First-principles data

TaSe2, sheet, -0.75% uniaxial strain along a shortest lattice vector | MACE-MPA-0 (machine-learned potential) | energy relative to the unstrained structure: 0.417 meV atom⁻¹ | 2D uniaxial stress σ (positive in tension): -0.512 N/m
LiNiO2 in P4/mmm, +1.5% biaxial strain in the (110) plane | DFT-PBE | D(E) averaged from about 0.2 eV below to about 0.2 eV above EF: 0.719 states/eV per atom | Fermi-surface average of vF: 3.407 10⁵ m/s | spin polarisation of the electronic states near the Fermi level: -7.70 % | maximum atom-resolved spin moment: 0.100 Bohr magnetons | energy relative to the unstrained structure: 3.488 meV atom⁻¹
ordered GaAs0.625Sb0.375 in Cm | PET-OMat-S (machine-learned potential) | atomic volume: 26.1 Å³ per atom
zinc-blende GaSb in F-43m, under biaxial strain of +0.8% in the (110) plane | revPBE (remark: doubtful) | mean in-plane stress (negative in compression): 0.712 GPa
ordered Hf0.5Zr0.5Se2 in I-4m2, uniaxial strain ε = -1.5% along [001] | PET-OMat-S+D3(BJ) (machine-learned potential) | energy relative to the unstrained structure: 0.800 meV atom⁻¹ | stress along the uniaxial loading direction (positive for tension): -0.703 GPa
ordered Mg0.25Zn0.75O in P3m1, under uniaxial strain of -3% in the [0001] direction, other dimensions fixed | rSCAN | computed VBM–CBM gap: 1.72 eV [experiment: Mg0.25Zn0.75O (alloy, wurtzite, P63mc): band gap = 3.8 eV (film, 300 K, optical absorption)]
rhombohedral Sb in R-3m, P = 3 GPa | LDA+SOC (remark: doubtful) | D(E) averaged from about 0.2 eV below to about 0.2 eV above EF: 0.108 states/eV per atom
rock-salt LaAs in Fm-3m, under biaxial strain of +4.5% in the (001) plane | PBE+SOC | computed VBM–CBM gap: 0.00 eV
Pd6GeSi2 in P-62m | DFT-PBEsol | atomic volume: 14.2 Å³ per atom
SnTiSi2O8 in Imm2 | DFT-r2SCAN | computed VBM–CBM gap: 2.28 eV
vacancy-ordered double perovskite Cs2TeCl6, uniaxial strain ε = -1% along [110] | GLLB-SC | computed VBM–CBM gap: 4.08 eV [experiment: unstrained Cs2TeCl6 (Fm-3m): optical gap = 3.15 eV (powder, 300 K, UV-vis absorption)]
NbTiO4 (niobium titanium oxide) in Cmmm | DFT-PBE | crystal density: 5.004 g/cc | mean nearest-neighbor separation: 2.001 Å | a-axis length: 6.678 Å | unit-cell parameter b: 6.818 Å | c-axis length: 2.985 Å | average Nb-site bond length (6 nearest neighbors): 2.040 Å
SnMg4GeSi2N8 in P1, uniaxial strain ε = -2% along [001] | DFT-PBEsol | hole effective mass mh* harmonically averaged over directions: 1.701 m_e | energy relative to the unstrained structure: 2.822 meV atom⁻¹ | stress along the uniaxial loading direction (positive for tension): -3.885 GPa
zinc-blende ZnS in F-43m | DFT-PBEsol | atomic volume: 19.2 Å³ per atom [experiment: volume = 19.78 Å³/atom (diffraction)]
intermetallic Fe4CoPtNi4 in Pm, +4.5% (001) biaxial strain, out-of-plane dimension fixed | DFT-PBEsol | net magnetic moment μ: 1.61 μ_B/atom
intermetallic MnCo6Pt in P4/mmm, +1.5% (100) biaxial strain, out-of-plane dimension fixed | DFT (LDA) | computed VBM–CBM gap: 0.00 eV
GePbCSn in P3m1, at 1 GPa | rev-vdW-DF2 | (V − V0)/V0: -1.862 %
KLaTe2 (potassium lanthanum telluride) in R-3m, uniaxial strain ε = -1% along [1-100] | DFT-PBEsol | frequency of the lowest Γ-point optical mode (negative values denote imaginary frequencies): 88.33 1/cm
Pb6SeTe5 in P-3m1 | DFT-PBEsol (remark: doubtful) | electron effective mass: 0.12 m_e
SnZnS2 (tin zinc sulfide) in P-6m2 | DFT (LDA) | atomic volume: 25.2 Å³ per atom
InTlAsBr in Fmmm | DFT-PBE | first-shell In bond distance (max.): 3.052 Å
GeHf5N8 in F-43m | DFT-PBE | computed VBM–CBM gap: 0.84 eV
BaTaO3 (barium tantalum oxide) in Pm-3m | DFT-r2SCAN | crystal density: 8.851 g/cc | mean nearest-neighbor separation: 2.218 Å | a-axis length: 4.096 Å | average Ta-site bond length (6 nearest neighbors): 2.048 Å
intermetallic NiCu2Al in F-43m | EAM (force field) | Voigt–Reuss–Hill shear modulus: 28.17 GPa | aggregate Young's modulus Y (VRH): 77.86 GPa | C11: 115.9 GPa | C12: 106.7 GPa | C44: 73.27 GPa | ν_VRH: 0.382
FeNiTe2 (iron nickel telluride) in P-3m1, under biaxial strain of -1.2% in the (11-20) plane | DFT-PBEsol | atomic volume: 16.9 Å³ per atom
rhombohedral TiBaO3 in R3m, +2.4% (0001) biaxial strain, out-of-plane dimension fixed | GLLB-SC | computed VBM–CBM gap: 4.74 eV [experiment: unstrained TiBaO3 (tetragonal, P4mm): band gap = 3.2 eV]
CsLuHf2O6 (cesium lutetium hafnium oxide) in Amm2, P = 1.5 GPa | revTPSS | atomic volume: 13.8 Å³ per atom
ordered PbSe0.5Te0.5 in P3m1 | r2SCANh | computed VBM–CBM gap: 1.77 eV [experiment: PbSe0.5Te0.5 (alloy, Fm-3m): band gap = 0.3 eV (300 K, optical gap)]
AlGa5N6 (aluminum gallium nitride) in P31m | PET-OMat-S+D3(BJ) (machine-learned potential) | atomic volume: 11.3 Å³ per atom
Cd2ZnCl6 (cadmium zinc chloride), two-dimensional crystal, lattice parameters set to Mg2ZnCl6 values | PBE+D3(BJ) | conduction band minimum below the vacuum level: 3.36 eV
Bi3AlO6 (bismuth aluminum oxide) in Cm | DFT-PBE (remark: doubtful) | c-axis length: 7.452 Å
Mo3WS4Se4 in Cm, uniaxial strain ε = +4.5% along [001] | GFN1-xTB (tight binding) | computed VBM–CBM gap: 1.07 eV